{"formula": "K2Na2H4SeS3", "sg": "Cm, #8", "xc": "DFT (PBE)", "cell volume per atom [Å³/atom]": 22}
{"formula": "Zr2N", "sg": "P42/mnm, #136", "xc": "CHGNet 0.3.0 (machine-learned potential)", "cell volume per atom [Å³/atom]": 16}
{"formula": "CdSiAs2", "sg": "R3m", "xc": "DFT (PBE)", "cell volume per atom [Å³/atom]": 26}
{"formula": "CrMoCN", "sg": "P-6m2, #187", "xc": "DFT (PBEsol)", "cell volume per atom [Å³/atom]": 9}
{"formula": "PtS2", "sg": "P-3m1, #164", "xc": "PBE+D3(BJ)", "cell volume per atom [Å³/atom]": 17, "observed": "volume = 18.26 Å³/atom (diffraction)"}
{"formula": "MoTeSe", "sg": "C2/m", "xc": "rev-vdW-DF2", "cell volume per atom [Å³/atom]": 23}
{"formula": "osbornite (TiN)", "xc": "DFT (PBE)", "cell volume per atom [Å³/atom]": 10, "observed": "volume = 9.51 Å³/atom (diffraction)"}
{"formula": "Ta3Ti", "sg": "Fm-3m", "xc": "PET-OMAD-S (machine-learned potential)", "cell volume per atom [Å³/atom]": 17}
{"formula": "In2Ga2AsN3", "sg": "Pm, #6", "xc": "PET-MAD-S 1.6 (machine-learned potential)", "cell volume per atom [Å³/atom]": 16}
{"formula": "HfTiNbN3", "sg": "Imm2, #44", "xc": "DFT (PBEsol)", "cell volume per atom [Å³/atom]": 10}
{"formula": "LiWO3", "sg": "R-3c, #167", "xc": "DFT (PBEsol)", "cell volume per atom [Å³/atom]": 10}
{"formula": "NiCu4", "sg": "C2/m, #12", "xc": "EAM (force field)", "cell volume per atom [Å³/atom]": 12}
{"formula": "Ti2WSi6", "sg": "C222", "xc": "r2SCAN meta-GGA", "cell volume per atom [Å³/atom]": 14}
{"formula": "AlGa3N4", "sg": "P3m1, #156", "xc": "GFN1-xTB (tight binding)", "cell volume per atom [Å³/atom]": 13}
{"formula": "Li4C2PN3", "sg": "Amm2, #38", "xc": "DFT (PBEsol)", "cell volume per atom [Å³/atom]": 14}
{"formula": "reidite (ZrSiO4)", "sg": "I41/a, #88", "xc": "DFT (PBE)", "cell volume per atom [Å³/atom]": 10, "observed": "volume = 10.09 Å³/atom (diffraction)"}